1. InSnS2Br (P21/m): r²SCAN+rVV10 S 3p electron count per atom (filled states) 4.6, centre of gravity of the occupied S 3p states with respect to the top of the valence band -2.44 eV, Br 4p electron count per atom (filled states) 5.4, centre of gravity of the occupied Br 4p states with respect to the top of the valence band -2.22 eV
2. cubic PbVO3: r²SCAN+U electronic density of states N(E_F) with SO coupling 0.30 per eV per atom
3. intermetallic Ti3WRh2 (No. 123): r2SCAN real relative permittivity (n² − k²) at 633 nm -3.7, imaginary permittivity ε″ at 633 nm 25
4. delafossite CuGaO2: r2SCAN bulk elastic modulus 175 GPa [measured: bulk modulus = 202 GPa (delafossite, powder)]
5. Y2Cu4ZnSi3 (yttrium copper zinc silicide) (No. 115): r2SCAN (remark: metallic, and in good metals electrons carry most of the heat) B/G 1.83, longitudinal acoustic velocity 5.82 km/s, transverse sound velocity 3.27 km/s, mean sound velocity v_m 3.64 km/s, characteristic Debye temperature Θ 433 K, minimum lattice thermal conductivity κ_min 1.1 W m⁻¹ K⁻¹
6. CoSbSe (No. 198): r²SCAN shifted to the HSE06 gap long-wavelength refractive index 4.36, high-frequency dielectric constant ε_∞ 19.0, n at 589 nm 5.87, photon energy at which the direct absorption coefficient reaches 1 μm⁻¹ 1.36 eV, computed absorption onset energy minus bandgap 0.13 eV, photon energy at which the direct absorption coefficient reaches 10 μm⁻¹ 1.73 eV
7. AgF2 (silver fluoride) (No. 60): r²SCAN+rVV10 stiffness coefficient c44 33.0 GPa, stiffness coefficient c55 22.9 GPa, stiffness coefficient c66 19.2 GPa
8. intermetallic La2Pt7Ga12 (No. 174): r2SCAN bulk elastic modulus 125 GPa
9. intermetallic VNi12Sn3 (No. 123): r2SCAN modulus of elasticity in shear 92.7 GPa, tensile modulus 240 GPa, Poisson's ratio 0.30, density 9.52 g/cm3, incompressibility K 197 GPa, universal elastic anisotropy index 0.31
10. Np2VCl8 (neptunium vanadium chloride) (No. 12): r²SCAN+U+rVV10 nearest-neighbour V–Cl distance 2.49 Å, nearest-neighbour Np–Cl distance 2.72 Å
11. Mg2Ni9O13 (magnesium nickel oxide) (No. 12): r²SCAN+U stiffness coefficient c11 323 GPa, stiffness coefficient c12 121 GPa, stiffness coefficient c13 127 GPa, stiffness coefficient c22 331 GPa, stiffness coefficient c23 116 GPa, stiffness coefficient c33 286 GPa
12. NiCr2S4 (nickel chromium sulfide) (No. 12): r2SCAN band-gap shift per unit pressure -31.8 meV/GPa, computed bandgap volume deformation potential α_V 2.54 eV, computed volume deformation potential of the minimum direct band gap 1.46 eV, logarithmic volume derivative of the magnetic moment 0.47, incompressibility K 79.9 GPa